First-principles data

When In2GaTe2Se in P-3m1 (-1.5% biaxial strain in the (11-20) plane) is calculated with r²SCAN, the volume is 26.4 Å³/atom.

When Al3LaMg4 in P4/mmm, No. 123 is calculated with GGA-PBEsol, the volume is 23.6 Å³/atom.

When MnPd2Pb in Fm-3m is calculated with GGA-PBEsol, the volume is 16.6 Å³/atom.

When Ga2ScY in Amm2, No. 38 is calculated with HSE, the volume is 22.1 Å³/atom.

When Hg4ZnS4Se in R3m is calculated with Stillinger-Weber (force field), the volume is 24.7 Å³/atom.

We ran r2SCAN+D3(BJ)+SOC on Br6InRbZn in P312, No. 149 and found that its volume is 34.0 Å³/atom.

We ran PET-OMAD-S (machine-learned potential) on AgLi in Fd-3m, No. 227 and found that its volume is 16.0 Å³/atom. In experiments on AgLi (Pm-3m), the volume is 15.90 Å³/atom (diffraction).

When Cr4TaTi in F-43m, No. 216 ((110) in-plane biaxial strain of +1%) is calculated with r2SCAN+rVV10, the volume is 13.5 Å³/atom.

We ran PBEsol+D3(BJ) on Ca6GaInO2 in Fm-3m, No. 225 and found that its volume is 21.0 Å³/atom.

We ran vdW-DF3-opt2 on Bi4Se2S in R-3m (at 1.5 GPa) and found that its volume is 28.7 Å³/atom.

When Ca2GaSi in Amm2, No. 38 is calculated with PET-MAD-S 1.6 (machine-learned potential), the volume is 25.0 Å³/atom.

We ran GGA-PBEsol on P4TaVW2 in P-6m2, No. 187 and found that its volume is 14.2 Å³/atom.

We ran r²SCAN on As2BeK2Rb2 in R-3m, No. 166 and found that its volume is 36.6 Å³/atom.

When CaGa3La2 in P4/mmm, No. 123 (-1.2% [001] uniaxial strain) is calculated with GGA-PBEsol, the volume is 24.8 Å³/atom.

When Ge3SSe2Y6 in C2/m, No. 12 ((001) in-plane biaxial strain of -0.75%) is calculated with HSE, the volume is 24.3 Å³/atom.

We ran r²SCAN on BaO7Te2Zn in Ama2, No. 40 (at a pressure of 2.5 GPa) and found that its volume is 13.8 Å³/atom. In the lab, BaO7Te2Zn (Ama2) at ambient pressure shows a volume of 14.12 Å³/atom (296 K, diffraction).

When IrRh2Te3S6 in C2/m is calculated with HSE, the volume is 21.0 Å³/atom.

When CNRu2W2 in Pm, No. 6 is calculated with HISS, the volume is 11.3 Å³/atom.

We ran r2SCAN+SOC on SrGa2 (strontium digallide) in P6/mmm, No. 191 and found that its volume is 25.7 Å³/atom.

When AgGa5S4Se4 in P-42m, No. 111 is calculated with GGA-PBEsol, the volume is 22.7 Å³/atom.

We ran MS0 on HfN2STi in I4mm, No. 107 ((001) in-plane biaxial strain of -0.5%) and found that its volume is 18.2 Å³/atom.

We ran r²SCAN on Ag2BaS4Sn in I222, No. 23 (-1.2% [010] uniaxial strain) and found that its volume is 25.3 Å³/atom. As measured, unstrained Ag2BaS4Sn (I222) has a volume of 24.78 Å³/atom (diffraction).

When ordered In0.875Al0.125 in Fm-3m, No. 225 is calculated with LAK, the volume is 27.0 Å³/atom.

We ran PBE0 on BaCa2SeO6 in R-3 (-1% biaxial strain in the (0001) plane) and found that its volume is 13.9 Å³/atom.

We ran r²SCAN on chalcopyrite copper gallium selenide and found that its volume is 21.8 Å³/atom. In the lab, it shows a volume of 21.76 Å³/atom (293 K, diffraction).

We ran GGA-PBEsol on BiPb2Sr in P4/mmm, No. 123 and found that its volume is 30.6 Å³/atom.

When CdI4Na2 in I-42m, No. 121 is calculated with GGA-PBEsol, the volume is 45.7 Å³/atom.

When ZnSe in R3m is calculated with SevenNet-l3i5 (machine-learned potential), the volume is 23.7 Å³/atom. Experiment gives ZnSe (F-43m) a volume of 22.55 Å³/atom (diffraction).

When ZnGaSnSb3 in Imm2 is calculated with r²SCAN, the volume is 30.8 Å³/atom.

When HfInMgPd in F-43m, No. 216 is calculated with r²SCAN, the volume is 19.0 Å³/atom.

When CGeSi8 in R3m, No. 160 ((10-10) in-plane biaxial strain of +0.5%) is calculated with GGA-PBEsol, the volume is 18.4 Å³/atom.

We ran rVV10 on Fr4P2Zn in R-3m, No. 166 and found that its volume is 44.5 Å³/atom.